In experiments on TiO2 (anatase, I41/amd) at ambient pressure, the smallest direct gap is 3.5 eV. baddeleyite titanium(IV) oxide (at 7.5 GPa) was studied in PBEsol, where its calculated smallest direct gap equals 2.232 eV. Experiment gives unstrained Cu (Fm-3m) a band gap of 0 eV (a metal, no gap). hcp copper (+3% biaxial strain in the (11-20) plane) was studied in PBE, where its calculated band gap equals 0.00 eV. Within PBE, SnGe [I-4m2] is found to have a lattice constant a of 5.523 Å, a lattice constant c of 3.125 Å, a density of 6.667 g/cm³, a mean distance to the nearest neighbour of 2.870 Å and a shortest distance from Sn to another atom of 2.870 Å. ZrNbNi2 [Pm] (-3.6% uniaxial strain along [010]) was studied in r²SCAN, where its volume equals 15.4 Å³ per atom. GaAlP$_{2}$Se$_{8}$ [C2] was studied in r²SCAN, where its volume equals 26.6 Å³ per atom. CrTiTaN3 [P3m1] was studied in PET-OMat-S (machine-learned potential), where its formation energy equals -1.05 eV per atom. Within RPBE, BAlN$_{2}$ [P-4m2] is found to have an energy relative to the Cm structure of 7.16 meV/atom. When unstrained BaTiO3 (R3m) is measured, the volume is 12.84 Å³/atom (diffraction). rhombohedral barium metatitanate (-2% uniaxial strain along [0001]) was studied in MACE-MPA-0 (machine-learned potential), where its volume equals 13.3 Å³ per atom. ordered Ta$_{0.5}$Nb$_{0.5}$N [Imm2] was studied in r²SCAN, where its density of states within about 0.4 eV of the Fermi level equals 0.066 states/eV per atom. ordered Si$_{0.5}$Ge$_{0.5}$ [P-3m1] (+4.5% biaxial strain in the (0001) plane) was studied in Tersoff (force field), where its lowest optical phonon at the zone centre (negative if imaginary) equals 56.03 cm⁻¹. Within MACE-MPA-0 (machine-learned potential), ordered Hf$_{0.2}$Zr$_{0.8}$N [C2/m] is found to have a shear modulus (Hill average) of 128.6 GPa, a Young's modulus (Hill average) of 330.3 GPa, a Poisson's ratio (Hill average) of 0.284, a longitudinal speed of sound in a polycrystal of 7.124 km/s, a transverse speed of sound in a polycrystal of 3.913 km/s and an elastic Debye temperature of 565.3 K. cadmium osmate [Fd-3m] (-3% uniaxial strain along [111], other dimensions held) was studied in r²SCAN, where its density of states within about 0.4 eV of the Fermi level equals 0.542 states/eV per atom, its energy relative to the unstrained cell equals 12.01 meV/atom and its uniaxial stress, positive in tension equals -10.29 GPa.